DFT results

- B2 WMo [Pm-3m], (110) surface, 13.3 Å film: r²SCAN specific surface energy 3.2 J m-2
- Co8Nb3(100) [C2/m], 12.0 Å film: GGA-PBE electronic density of states near the Fermi level (within about 0.2 eV) 1.230 states/eV per atom, spin polarization near EF -43.14 %, largest on-site spin moment 1.499 Bohr magnetons
- BaIr2P2 [I4/mmm]: GGA-PBEsol unit cell dimension a 3.940 Å, c-axis lattice parameter 12.51 Å, volumetric mass density 9.978 g cm⁻³, mean distance to the closest neighbouring atom 2.552 Å, shortest nearest-neighbor distance 2.356 Å; vs experiment: a = 3.947, c = 12.559 Å (ThCr2Si2-type tetragonal, single crystal, single-crystal X-ray diffraction)
- lead selenide, (110)-oriented film, about 15 Å thick, with Cd for the outermost Pb: LDA electron affinity 5.0 eV
- Hg3O2Cl2(001) [P21/c], 9.6 Å film: GGA-PBE (remark: doubtful: the cells may differ in a second way, such as a distortion that only some of them made, so their differences needn't come from the stated change) VBM depth below vacuum 7.0 eV
- ordered Ge0.5Si0.5O2(100) [Cmmm], 6.1 Å film: GGA-PBE VBM depth below vacuum 8.2 eV
- AuAlSn2 [P-3m1], (11-20) surface, 4.5 Å film: GGA-PBEsol electronic density of states near the Fermi level (within about 0.2 eV) 0.363 states/eV per atom
- TaZrS2Se2 [Pm], two-dimensional crystal, 3 layers: LDA (remark: doubtful) electronic density of states near the Fermi level (within about 0.2 eV) 0.418 states/eV per atom
- ordered HgTe0.75Se0.25 [P-43m]: GGA-PBE mean atomic volume 35 Å³/atom
- boron nitride [Fmm2], neutral N vacancy, 24-atom cell: rev-vdW-DF2 (remark: doubtful: the moment doesn't fit the electron count, so bands are partly filled on this k-mesh) net spin magnetization integrated over the cell 0.721 Bohr magnetons, largest on-site spin moment 0.069 Bohr magnetons
- Sn2Si3C4Ge [R3m], (11-20) surface, 6.8 Å film: r²SCAN electronic density of states near the Fermi level (within about 0.2 eV) 0.152 states/eV per atom
- ordered Sn0.125Si0.375Ge0.5 [Pmm2], neutral Si on the Sn site, 32-atom cell: LDA computed widest band gap in the vicinity of the Fermi level 0.342 eV, computed highest occupied to lowest unoccupied eigenvalue gap 0.342 eV